{"compound": "hexagonal gallium telluride", "space_group": "P63/mmc", "system": "uniaxial strain ε = +1.2% along [1-100]", "measured": "GaTe (P63/mmc): highest zone-centre phonon 287 cm⁻¹ (by Raman spectroscopy, on a film)", "method": "r2SCAN+D3(BJ)", "remark": "without LO-TO splitting", "ω_max(Γ) [1/cm]": 287}
{"compound": "trigonal KPtO6I", "space_group": "P312", "method": "MACE-MPA-0+D3(BJ) (machine-learned potential)", "C44 [GPa]": 18.37, "Voigt-Reuss-Hill Poisson ratio ν_VRH": 0.278, "isotropic aggregate VP [km s⁻¹]": 4.065, "S-wave velocity of the polycrystalline material [km s⁻¹]": 2.255, "θD from elastic constants [K]": 299.2}
{"compound": "tetragonal Sc4Ru3In", "space_group": "P4/mmm", "method": "PET-OMat-S (machine-learned potential)", "enthalpy of formation [eV per atom]": -0.52}
{"compound": "trigonal In2Ga6Se7S", "space_group": "P3m1", "system": "+1% (0001) biaxial strain", "method": "rVV10", "frequency of the lowest Γ-point optical mode (negative values denote imaginary frequencies) [1/cm]": 11.72}
{"compound": "CoPt4Ni", "space_group": "P4/mmm", "method": "hybrid DFT (HSE06)", "enthalpy of formation [eV per atom]": -0.37}
{"compound": "In3AuSb4", "space_group": "I-42m", "method": "DFT (PBEsol)", "D(E) averaged from about 0.2 eV below to about 0.2 eV above EF [states/eV per atom]": 0.506, "C11 [GPa]": 46.29, "C12 [GPa]": 46.69, "C13 [GPa]": 42.83, "C33 [GPa]": 59.23, "C44 [GPa]": 12.63}
{"compound": "triclinic CdInGaTe2S2", "space_group": "P1", "method": "TASK", "hole effective mass (harmonic mean over directions) [mₑ]": 0.395}
{"compound": "orthorhombic Nb5In3", "space_group": "Cmmm", "method": "DFT (PBEsol)", "remark": "without LO-TO splitting", "ω_max(Γ) [1/cm]": 239}
{"compound": "hexagonal BaGeP", "space_group": "P-6m2", "method": "PET-MAD-S 1.6 (machine-learned potential)", "C44 [GPa]": 30.88, "Voigt-Reuss-Hill Poisson ratio ν_VRH": 0.386}
{"compound": "tetragonal Zr3Cu2", "space_group": "I4/mmm", "method": "DFT (LDA)", "calculated band-gap energy [eV]": 0.00}
{"compound": "cubic Sr3InO", "space_group": "Pm-3m", "method": "BEEF-vdW", "volume per atom [Å³ per atom]": 29.2}
{"compound": "hexagonal sodium antimonide", "system": "under 4 GPa pressure", "measured": "Na3Sb (hexagonal, P63/mmc): band gap 1.1 eV (n-type photocathode)", "method": "DFT (PBEsol)", "calculated band-gap energy [eV]": 0.82}